Calculated properties

Ga<sub>2</sub>AlBP<sub>4</sub> in #111 / r2SCAN meta-GGA / volume per atom: 18 Å3/atom
Cs<sub>2</sub>PbCl<sub>2</sub>At<sub>2</sub> in #139, under 1.5 GPa pressure / r2SCAN meta-GGA / lattice constant a: 5.601 Å / c: 18.75 Å / density: 5.442 g cm⁻³ / average distance from each atom to its closest neighbor: 3.172 Å
Mg<sub>6</sub>LaZr in #123 / DFT (PBEsol) / D(E) averaged from about 0.2 eV below to about 0.2 eV above E<sub>F</sub>: 0.594 states/eV per atom / G<sub>VRH</sub>: 30.14 GPa / VRH-averaged elastic modulus E: 73.87 GPa / C11: 99.25 GPa / C12: 5.17 GPa / C13: 32.02 GPa
LaNi5Al2 in I4/mmm / DFT (PBEsol) / D(E) averaged from about 0.2 eV below to about 0.2 eV above E<sub>F</sub>: 0.420 states/eV per atom / G<sub>VRH</sub>: 44.55 GPa / VRH-averaged elastic modulus E: 120.1 GPa / C11: 210.0 GPa / C12: 77.37 GPa / C13: 110.0 GPa
CdZn<sub>7</sub>S<sub>4</sub>Se<sub>4</sub> in #156 / r2SCAN meta-GGA / harmonic average of the effective mass of holes over crystal directions: 0.487 m_0
Ga<sub>2</sub>Se<sub>2</sub>Te in #109, (110) in-plane biaxial strain of -4.5%, no out-of-plane cell relaxation / HSE06 hybrid DFT / lowest optical phonon frequency at Γ (imaginary shown as negative): 47.53 cm⁻¹
Hf3CN in R3m / r2SCAN meta-GGA / phonon contribution to the basal-plane electrical resistivity at 300 K: 65.21 micro-ohm cm / 300 K lattice-scattering resistivity along c: 63.06 micro-ohm cm / λ: 0.643 / electronic mean free path ℓ at 300 K: 3.318 nm
La2RuPd in Fm-3m / DFT (PBEsol) / E<sub>f</sub>: -0.4 eV atom⁻¹
BaInSiF in P4/nmm / HSE06 hybrid DFT / calculated electronic band gap: 0.0 eV
Sr<sub>2</sub>RuH<sub>6</sub> in #225 / r2SCAN+D3(BJ) / volume per atom: 12 Å3/atom [measured: volume = 12.19 Å³/atom (diffraction)]
ZrTaRu in #107 / DFT (PBEsol) / θ<sub>D</sub> from the mean sound velocity: 357.6 K
K2Ba2BiSb in P-4m2, 1 + 1 superlattice / r2SCAN+D4 (remark: doubtful) / harmonic average of the effective mass of holes over crystal directions: 1.198 m_0
Ge3N4 in P31c, +2.4% uniaxial strain along [11-20] / DFT (PBEsol) / lowest optical phonon frequency at Γ (imaginary shown as negative): 111.5 cm⁻¹ / average ε<sub>∞</sub>: 5.255 / long-wavelength refractive index n<sub>∞</sub> averaged over polarisation directions: 2.292 [measured: unstrained Ge3N4 (Fd-3m): refractive index = 2.4 (Brillouin scattering combined with laser ultrasonics)]
wolframite-type NiMoO4 in P2/c, -1% biaxial strain in the (001) plane / MACE-MPA-0+D3(BJ) (machine-learned potential) (remark: not the ground state) / lowest optical phonon frequency at Γ (imaginary shown as negative): 99.24 cm⁻¹
FePt<sub>2</sub>Hg in #123 / SOGGA / magnetic moment: 0.9 μB/atom
NaCa<sub>2</sub>InBr<sub>6</sub> in #146 / MACE-MPA-0 (machine-learned potential) / volume per atom: 34 Å3/atom
CaInP in #156 / N12 / volume per atom: 25 Å3/atom
SrCaSe<sub>6</sub> in #81 / DFT (PBEsol) (remark: doubtful) / average ε<sub>∞</sub>: 11.90 / long-wavelength refractive index n<sub>∞</sub> averaged over polarisation directions: 3.450
K2Sr2AsP in P-4m2 / HSEsol+SOC / calculated lowest direct band-gap energy E<sub>dir</sub>: 1.660 eV
zinc-blende SiGe in F-43m, at 6 GPa / r2SCAN meta-GGA / bulk modulus B<sub>0</sub>: 110 GPa
Mg<sub>4</sub>GeSe<sub>4</sub>S in #8 / r2SCAN meta-GGA / volume per atom: 20 Å3/atom
AlIn<sub>2</sub>GaO<sub>6</sub> in #187 / PET-OMat-S (machine-learned potential) / C44: 97.08 GPa / polycrystalline Poisson's ratio ν (Hill average): 0.300 / longitudinal wave velocity of the polycrystalline aggregate: 6.821 km/s / transverse wave speed c<sub>T</sub> in a polycrystalline solid: 3.645 km/s / θ<sub>D</sub> from the mean sound velocity: 535.0 K
MgPtTe in #216 / DFT-LDA / volume per atom: 21 Å3/atom
3R delafossite YCuO<sub>2</sub>, (0001) plane strained biaxially by +1.6% / B3LYP / calculated lowest direct band-gap energy E<sub>dir</sub>: 4.683 eV